Calculated properties

Q: What does LAK give for low-temperature GeS$_{2}$ (Fdd2)?
A: The lattice constant a is 11.942 Å, the lattice constant b is 22.899 Å and the lattice constant c is 7.032 Å.
In experiments on it, a = 11.66, b = 22.34, c = 6.86 Å (diffraction, on the paper's own axes).

Q: What does r2SCAN meta-GGA give for Hg$_{3}$Bi$_{2}$S$_{2}$Cl$_{8}$ (C2/m)?
A: The lattice constant a is 13.111 Å, the lattice constant b is 7.505 Å, the lattice constant c is 9.388 Å and the cell angle β is 117.16 degrees.
As measured, it has a = 12.938, b = 7.383, c = 9.261 Å (on the paper's own axes).

Q: What does revTPSS give for BaB$_{6}$ (Pm-3m)?
A: The lattice constant a is 4.248 Å.
Experiment gives it a = 4.269 Å (simple cubic CsCl structure).

Q: What does BEEF-vdW give for ZnBaOS (Cmcm)?
A: The lattice constant a is 3.986 Å, the lattice constant b is 13.138 Å and the lattice constant c is 6.196 Å.
Experiment gives it a = 3.962, b = 12.854, c = 6.117 Å (240 K, diffraction, on the paper's own axes).

Task: estimate the revTPSS result for ZrGeTe$_{4}$ (Cmc2$_{1}$).
Answer: lattice constant a 3.972 Å, lattice constant b 16.173 Å and lattice constant c 11.012 Å
As measured, it has a = 3.986, b = 15.95, c = 11.021 Å (orthorhombic layered, single crystal XRD, on the paper's own axes).

Q: What does PBE0 give for Bi$_{2}$Rb (Fd-3m)?
A: The lattice constant a is 9.634 Å.
Experimentally, it has a = 9.609 Å (C15).

Task: estimate the BLYP result for γ′-AlNi$_{3}$.
Answer: lattice constant a 3.614 Å
When it is measured, a = 3.56 Å (L12, no ternary addition).

Q: What does GGA-PBE give for K2Cd(CN)4 (Fd-3m)?
A: The lattice constant a is 13.045 Å.
When it is measured, a = 12.84 Å (spinel).

Task: estimate the GGA-PBEsol result for AlCaLiF$_{6}$ (P-31c).
Answer: lattice constant a 5.004 Å and lattice constant c 9.631 Å
Measurements on it find a = 5.008, c = 9.642 Å (diffraction).

Q: What does rev-vdW-DF2 give for Heusler Ru2MnSi (Fm-3m)?
A: The lattice constant a is 5.885 Å.
Experimentally, it has a = 5.887 Å (L21, 298 K).

Q: What does GGA-PBE give for FeSO4 (Pnma)?
A: The lattice constant a is 8.784 Å, the lattice constant b is 6.901 Å and the lattice constant c is 4.885 Å.
In the lab, it shows a = 8.704, b = 6.801, c = 4.787 Å (293 K, diffraction, on the paper's own axes).

Task: estimate the RPBE result for CoSb$_{3}$ skutterudite.
Answer: lattice constant a 9.187 Å
Experiment gives CoSb3 (Im-3) a = 9.039 Å (skutterudite, 298 K).

Q: What does r2SCAN0 give for TlTiO(PO4) (Pna21)?
A: The lattice constant a is 12.890 Å, the lattice constant b is 6.473 Å and the lattice constant c is 10.486 Å.
When it is measured, a = 12.906, b = 6.468, c = 10.519 Å (293 K, diffraction, on the paper's own axes).

Task: estimate the rVV10 result for pyrite-type MnTe$_{2}$.
Answer: lattice constant a 6.748 Å
Experiment gives it a = 6.951 Å (pyrite).

Task: estimate the HSE06 hybrid DFT result for CdNa$_{2}$Ge$_{2}$Se$_{6}$ (Cc).
Answer: lattice constant a 7.765 Å, lattice constant b 13.308 Å, lattice constant c 12.260 Å and cell angle β 98.89 degrees

Q: What does r2SCAN0 give for L12 Rh$_{3}$Hf?
A: The lattice constant a is 3.889 Å.
As measured, it has a = 3.912 Å (Cu3Au type).